Within G0W0 from r2SCAN, CaNaSb in No. 216 is found to have a smallest vertical quasi-particle gap at the G₀W₀ level with an r²SCAN reference of 2.91 eV and a difference between the direct and fundamental band gaps (G0W0 from r2SCAN) of 0.17 eV. Within DFT (r2SCAN), strontium metaphosphate (SrP₂O₆) in No. 14 is found to have an ε_inf of 2.48. InPtSn in No. 216 was studied in r2SCAN+rVV10, where its atomic volume equals 22 Å^3/atom. Within r2SCAN+rVV10, from the optical spectrum, KLi₄Sb₄ in No. 71 is found to have an intraband plasma frequency of 5.44 eV. HfTiO4 in C2/c was studied in DFT (r2SCAN), where its modulus of rigidity equals 97 GPa and its E equals 255 GPa. Ba₃In₂O₆ in No. 139 was studied in the Wannier-Mott model (on r2SCAN's masses and permittivity), where its a_exc (Wannier-Mott) equals 7.3 Å and its Wannier-Mott exciton binding energy equals 0.232 eV. Within r2SCAN+rVV10, Mn₂P₂Sr in No. 164 is found to have a calculated density of 4.13 g/cm3 and an atomization energy per atom of 4.17 eV atom⁻¹. Within optB86b-vdW, Br₂SSr₂ in No. 164 is found to have a formation energy of -2.2 eV atom⁻¹. AuBa₂Ga in No. 160 was studied in DFT (r2SCAN), where its formation energy equals -0.6 eV atom⁻¹. AsBiGa₂ in No. 115 was studied in r2SCAN+rVV10, where its width of the photon-energy range with indefinite permittivity equals 0.00 eV, its chroma equals 0.00, its lightness L* equals 69, its red–green coordinate a* equals 0.00, its CIE 1976 colour parameter b* equals 0.00 and its solar-weighted absorptance of a planar surface equals 58 %. SmCu2Ge2 in I4/mmm was studied in DFT (r2SCAN) (remark: 4f moments left out), where its net magnetization equals 0.0 Bohr magnetons per atom. CdH₃IN in No. 166 was studied in HSE06+D3, where its calculated energy gap equals 1.8 eV. CuNbS₂ in No. 62 was studied in DFT (r2SCAN), where its calculated density equals 5.52 g/cm3, its energy relative to competing phases equals 67 meV atom⁻¹ and its atomization energy per atom equals 5.00 eV atom⁻¹. SnZr₇ in No. 123 was studied in DFT (r2SCAN), where its electron-phonon resistivity at 300 K equals 85 μΩ·cm. BiK₂Rb in No. 194 was studied in r2SCAN+rVV10, where its calculated density equals 3.32 g/cm3, its energy relative to competing phases equals 45 meV atom⁻¹ and its atomization energy per atom equals 1.78 eV atom⁻¹. AsCaMg in No. 129 was studied in DFT (r2SCAN), where its calculated density equals 3.35 g/cm3, its atomization energy per atom equals 3.05 eV atom⁻¹ and its density of states at the Fermi energy equals 0.315 per eV per atom. Ba₂O₆PbTe in No. 148 was studied in a calculation of effective masses (r2SCAN on HSE06's structure, without spin-orbit coupling), where its effective hole mass m_h* along the direction of smallest mass equals 0.96 m₀, its effective hole mass m_h* along the direction of largest mass equals 1.01 m₀, its splitting between the top two valence bands at the VBM equals 0.99 eV, its minimum same-k energy spacing from the lowest conduction band to the next near the conduction band minimum in r²SCAN equals 1.91 eV and its smallest separation ΔE_min to the next band for near-edge hole states equals 0.91 eV. Measurements on Sr2ZnTeO6 (C2/m) find a band gap of 4.14 eV (powder, 298 K, diffuse reflectance). Within hybrid DFT (HSE06), Sr2ZnTeO6 in I4/m is found to have a calculated lowest direct bandgap of 3.63 eV, a calculated density of 6.13 g/cm3 and an energy relative to competing phases of 26 meV atom⁻¹. AlLiSb₂Sr in No. 119 was studied in r2SCAN+rVV10, where its calculated energy gap equals 0.7 eV. Ca2Pd2Zn in Immm was studied in DFT (PBEsol), where its calculated energy gap equals 0.0 eV. Within an independent-particle absorption spectrum (r2SCAN, shifted to HSE06's gap), ordered In₀.₅Ga₀.₅Se in No. 160 (gap: HSE06, wavelength: 821, thickness: 500) is found to have a calculated energy of the absorption threshold above the fundamental gap of 0.19 eV and a spread of the absorption onset energy E_onset between polarisations of 0.87 eV. In the lab, Ba3ZnNb2O9 (phase not stated) shows a static permittivity of 41 (ceramic, at microwave frequency). barium zinc niobate (Ba₃ZnNb₂O₉) in No. 164 was studied in DFT (r2SCAN), where its low-frequency dielectric constant equals 52. Within DFT (PBE), GeIrLi₂Mg in No. 160 is found to have a net magnetization of 0.0 Bohr magnetons per atom. AgS₂Tm in No. 26 was studied in r2SCAN+rVV10, where its formation energy equals -1.4 eV atom⁻¹. As₃Cd₄Cs in No. 123 (temperature: 300) was studied in DFT (r2SCAN), where its lattice thermal conductivity anisotropy ratio κ_max/κ_min at 300 K (BTE, r2SCAN) equals 2.91, its off-diagonal fraction κ_OD/κ_L at 300 K (BTE, r2SCAN) equals 12 % and its Γ_4ph/Γ_total of heat-carrying phonons at 300 K (r2SCAN, BTE) equals 20 %. Cl₂NZr₂ in No. 164 was studied in r2SCAN+rVV10, from the Fermi surface, where its mean plasma energy ħω_p equals 4.30 eV. Measurements on Fe2Si (phase not stated) find a formation enthalpy of -77.9 kJ/mol. Within DFT (r2SCAN), diiron silicide (Fe₂Si) in No. 164 is found to have a formation energy of -0.2 eV atom⁻¹. Within r2SCAN+rVV10, Tl3SeCl in Cmcm is found to have an electron density-of-states effective mass of 0.55 m₀, a smallest principal value of the conduction-band effective mass tensor of 0.24 m₀, an electron effective mass in the heaviest direction of 0.53 m₀, a CB to CB+1 separation ΔE at the CBM k-point of 1.27 eV, a valence-band DOS effective mass of 0.29 m₀ and an effective hole mass m_h* along the direction of smallest mass of 0.14 m₀. Within DFT (r2SCAN), CuRb₂S₄Ta in No. 70 is found to have a calculated density of 3.97 g/cm3, an energy relative to competing phases of 6 meV atom⁻¹ and an atomization energy per atom of 4.42 eV atom⁻¹. V3MoP4 in P63/mmc was studied in DFT (r2SCAN), where its maximum atomic magnetic moment μ_max equals 1.22 Bohr magnetons, its magnetisation μ_0M equals 0.00 T, its unsigned degree of spin polarisation at E_F equals 0.0 % and its FM stabilisation energy against the most favourable competing order equals -48 meV per magnetic atom. Within DFT (r2SCAN), LiSi2As3 in Cc is found to have a net magnetization of 0.0 Bohr magnetons per atom. Within hybrid DFT (HSE06), H₂K₅PdSb in No. 123 is found to have a calculated energy gap of 0.7 eV.